Calculated properties

L10 CoPt (P4/mmm), (001) in-plane biaxial strain of +3% | rSCAN | V/N: 13.7 Å3/atom [expt.: unstrained CoPt (P4/mmm): volume 13.34 Å³/atom (diffraction)]
SiSrZn (P-6m2) | HISS | V/N: 24.1 Å3/atom
PdV4 (Fmmm), under 4 GPa | r2SCAN | V/N: 13.3 Å3/atom
AlN4P4Sb7 (P3m1) | r2SCAN | V/N: 25.0 Å3/atom